Simulation summary

crystal & space group & system & theory & remark & result & experimental value \\
\hline
In$_{2}$GaAlP$_{4}$ & Cm & -1.2% biaxial strain parallel to (100) & M06 & - & theoretical E$_{g}$ 2.30 eV & unstrained Al0.25Ga0.25In0.5P (alloy, F-43m): band gap 2.25 eV (disordered alloy, at direct-indirect crossover composition) \\
gallium(III) arsenide (GaAs) & P4$_{2}$/mnm & +3.6% (001) biaxial strain, out-of-plane dimension fixed & r²SCAN+D4 & - & E$_{strained}$ − E$_{unstrained}$ 28.17 meV atom⁻¹; ⟨σ$_{∥}$⟩ (tension positive) 4.857 GPa & - \\
LaNbO4 & P4/nbm & - & evGW@r²SCAN & - & theoretical minimum vertical band gap 6.403 eV & LaNbO4 (monoclinic fergusonite, C2/c): band gap 4.35 eV (powder, UV-vis diffuse reflectance) \\
La$_{2}$HfZrO$_{7}$ & Cm & at 10 gigapascals & HSE06 & - & theoretical E$_{g}$ 4.61 eV & - \\
ZrTiN2 & C2/m & - & SevenNet-0 (machine-learned potential) & - & cell volume per atom 11.1 Å3/atom & - \\
trigonal elemental selenium & - & - & optB88-vdW & doubtful: it relaxed to a cell whose proportions differ from the given one's by over 8% & theoretical minimum vertical band gap 0.702 eV & smallest direct gap 1.95 eV (at an unstated temperature) \\
Zn$_{5}$S$_{3}$Se$_{2}$ & Cm & - & PBEsol & - & cell volume per atom 20.4 Å3/atom & - \\
Cu$_{6}$Zn$_{2}$N & Fm$\bar{3}$m & - & HSE06 & without LO-TO splitting & top zone-centre optical mode 500 1/cm & - \\
LaLuCu2O2Se2 & P4mm & - & r²SCAN+D4 & - & lowest zone-center optical phonon frequency (negative if imaginary) 51.39 1/cm; ⟨ε$_{∞}$⟩ 7.319; orientationally averaged refractive index in the long-wavelength limit 2.705 & - \\
Ta$_{2}$Mo$_{3}$W & Cmmm & - & r2SCAN & - & E$_{form}$ -0.16 eV atom⁻¹ & - \\
InGaB$_{2}$P$_{3}$Sb & Cm & - & HSE06 & - & density of electronic states g(E) within roughly 0.2 eV on either side of the Fermi level 0.056 states/eV per atom & - \\
ZnSbSe$_{2}$S & P$\bar{1}$ & - & rVV10 & - & cell volume per atom 25.4 Å3/atom & - \\